Computed values

PET-OMat-S (machine-learned potential) predicts that rhombohedral Co4Ag3 (space group R-3m, No. 166) has a V/N of 14 Å³/atom.
r²SCAN gives orthorhombic aluminum(II) oxide (space group Imm2, No. 44) a V/N of 15 Å³/atom.
GGA-PBEsol predicts that cubic PdAuAl2 (space group Fm-3m, No. 225) has a V/N of 15 Å³/atom.
GGA-PBEsol gives AuCuAs2O2Se2 (space group P-4m2) a V/N of 15 Å³/atom.
r²SCAN predicts that orthorhombic SrCu2O3 (space group Cmmm, No. 65) (-1.5% uniaxial strain along [001]) has a V/N of 13 Å³/atom.
GGA-PBEsol gives trigonal Pt2ZnGa2 (space group P-3m1, No. 164) a V/N of 16 Å³/atom.
GGA-PBEsol gives hexagonal LaFe2Ga (space group P6_3/mmc, No. 194) (spins alternating (11-20) planes) a V/N of 18 Å³/atom.
Experiment gives GeF4 (I-43m) a volume of 16.50 Å³/atom (diffraction). PET-MAD-S 1.6+D3(BJ) (machine-learned potential) predicts that monoclinic germanium(IV) fluoride (space group C2/c, No. 15) has a V/N of 14 Å³/atom.
As measured, BeO (P42/mnm) has a volume of 6.97 Å³/atom (diffraction). Tersoff (force field) gives β-beryllia (remark: doubtful: the cell isn't fully relaxed) a V/N of 8 Å³/atom.
As measured, C17H22B10 (P-1) at ambient pressure has a volume of 9.63 Å³/atom (293 K, diffraction). r²SCAN+D3(BJ)-ATM gives C17H22B10 (space group P-1) (at 0.5 GPa) (remark: doubtful: the cell isn't fully relaxed) a V/N of 9 Å³/atom.
SevenNet-0 (machine-learned potential) gives CoPt2Ni9 (space group P4/mmm) (+0.8% uniaxial strain along [100]) a V/N of 12 Å³/atom.
GGA-PBEsol predicts that triclinic ordered Cd0.25Hg0.25Zn0.5S (space group P1, No. 1) has a V/N of 22 Å³/atom.
PET-OMat-S (machine-learned potential) gives Ti3GaC (space group Pm-3m) (+3% biaxial strain in the (001) plane) a V/N of 15 Å³/atom.
r²SCAN predicts that orthorhombic CuGeP2 (space group Pmm2, No. 25) has a V/N of 18 Å³/atom.
BEEF-vdW predicts that Hg7S2Te5 (space group R3m) (at 1.5 GPa) has a V/N of 34 Å³/atom.
SevenNet-l3i5 (machine-learned potential) predicts that orthorhombic Au3Ag4 (space group Immm, No. 71) (+0.75% uniaxial strain along [100]) has a V/N of 18 Å³/atom.
GGA-PBEsol predicts that triclinic ordered Hf0.25Zr0.75Si2 (space group P-1, No. 2) has a V/N of 16 Å³/atom.
BEEF-vdW predicts that monoclinic Bi3Sb2Se2 (space group C2/m, No. 12) has a V/N of 34 Å³/atom.
GGA-PBEsol predicts that orthorhombic HfTa3SiC2 (space group Cmcm, No. 63) has a V/N of 14 Å³/atom.
PBE+U predicts that triclinic SrCr2V2O8 (space group P1, No. 1) has a V/N of 13 Å³/atom.
mBEEF gives tetragonal La2Ru4GeSb3 (space group P-4m2, No. 115) a V/N of 20 Å³/atom.
PET-OMat-S (machine-learned potential) gives cubic RhPt3 (space group Pm-3m, No. 221) (+2.4% biaxial strain in the (001) plane) a V/N of 15 Å³/atom.
SevenNet-l3i5 (machine-learned potential) gives orthorhombic IrPtNi2Si5 (space group Imm2, No. 44) a V/N of 15 Å³/atom.
PET-OMat-S (machine-learned potential) gives tetragonal AgCd5 (space group I4/mcm, No. 140) a V/N of 23 Å³/atom.